Al2GdSi2 (P-3m1, trigonal) by r2SCAN meta-GGA => logarithmic volume derivative of the magnetic moment 0.04, hydrostatic bulk modulus 81.3 GPa
Fe3Al (triiron aluminide) (P63/mmc, hexagonal) by r2SCAN meta-GGA => logarithmic volume derivative of the magnetic moment 0.64, hydrostatic bulk modulus 152 GPa [measured: Fe3Al (Fm-3m): bulk modulus 136 GPa (298 K, isothermal)]
Cu2CeSi2 (I4/mmm, tetragonal) by r2SCAN meta-GGA => logarithmic volume derivative of the magnetic moment 1.23, hydrostatic bulk modulus 113 GPa [measured: bulk modulus 112 GPa (powder, synchrotron X-ray equation of state in a diamond-anvil cell)]
breathing pyrochlore Cr4InCuS8 by r2SCAN meta-GGA => logarithmic volume derivative of the magnetic moment 0.44, hydrostatic bulk modulus 91.8 GPa
Sc7P3 (P63mc, hexagonal) by r2SCAN meta-GGA => logarithmic volume derivative of the magnetic moment -0.57, hydrostatic bulk modulus 83.1 GPa
Al2ZnTi9 (P4/mmm, tetragonal) by r2SCAN meta-GGA => logarithmic volume derivative of the magnetic moment 4.98, hydrostatic bulk modulus 108 GPa
PdTi2ZrO (I4/mcm, tetragonal) by r2SCAN meta-GGA => logarithmic volume derivative of the magnetic moment 3.04, hydrostatic bulk modulus 172 GPa
Fe3Ta3N (Fd-3m, cubic) by r2SCAN meta-GGA => logarithmic volume derivative of the magnetic moment 0.96, hydrostatic bulk modulus 241 GPa
ordered V2Ga0.5Al0.5 (P4/mmm, tetragonal) by r2SCAN meta-GGA => logarithmic volume derivative of the magnetic moment 11.6, hydrostatic bulk modulus 109 GPa
Mn2EuAs2 (P-3m1, trigonal) by r2SCAN meta-GGA => logarithmic volume derivative of the magnetic moment 0.22, hydrostatic bulk modulus 56.5 GPa
FePd3Cu (Cmcm) by r2SCAN meta-GGA => logarithmic volume derivative of the magnetic moment 0.15, hydrostatic bulk modulus 178 GPa
Cr5Sr5O14 (R-3m, rhombohedral) by r²SCAN+U => logarithmic volume derivative of the magnetic moment 0.18, hydrostatic bulk modulus 128 GPa
Sr4GeP (P4/mmm) by r2SCAN meta-GGA => logarithmic volume derivative of the magnetic moment 0.59, hydrostatic bulk modulus 34.2 GPa
Mo2Dy5O12 (C2, monoclinic) by r²SCAN+U (remark: 4f moments left out) => logarithmic volume derivative of the magnetic moment 5.29, hydrostatic bulk modulus 167 GPa
Ga2Ir4FeMg (P4/mmm, tetragonal) by r2SCAN meta-GGA => logarithmic volume derivative of the magnetic moment 0.29, hydrostatic bulk modulus 230 GPa
RhY5 (C2/m, monoclinic) by r2SCAN meta-GGA => logarithmic volume derivative of the magnetic moment 5.48, hydrostatic bulk modulus 46.4 GPa
Zn4Cu3Ti (P4/mmm, tetragonal) by r2SCAN meta-GGA => logarithmic volume derivative of the magnetic moment 1.94, hydrostatic bulk modulus 123 GPa
FePO4F (C2/c, monoclinic) by r²SCAN+U => logarithmic volume derivative of the magnetic moment 1.11, hydrostatic bulk modulus 14.9 GPa
Co3HoB2 (P6/mmm, hexagonal) by r2SCAN meta-GGA (remark: 4f moments left out) => logarithmic volume derivative of the magnetic moment 3.07, hydrostatic bulk modulus 212 GPa
Ca3Ba8 (C2/m, monoclinic) by r2SCAN meta-GGA => logarithmic volume derivative of the magnetic moment 0.52, hydrostatic bulk modulus 9.3 GPa
CuCoZr2 (Amm2, orthorhombic) by r2SCAN meta-GGA => logarithmic volume derivative of the magnetic moment 2.75, hydrostatic bulk modulus 128 GPa
cupric molybdate-III (P-1, triclinic) by r2SCAN meta-GGA => logarithmic volume derivative of the magnetic moment 0.13, hydrostatic bulk modulus 76.4 GPa [measured: bulk modulus 62 GPa (α, powder, third-order Birch-Murnaghan fit, B0' = 5.1, high-pressure XRD)]
VO2 (C2/c) by r²SCAN+U => logarithmic volume derivative of the magnetic moment 0.43, hydrostatic bulk modulus 117 GPa [measured: VO2 (monoclinic M1, P21/c): bulk modulus 194 GPa (single crystal, 300 K, single-crystal XRD equation of state)]
VNb2Te2Se4 (P3m1, trigonal) by r²SCAN+rVV10 => logarithmic volume derivative of the magnetic moment 0.76, hydrostatic bulk modulus 30.1 GPa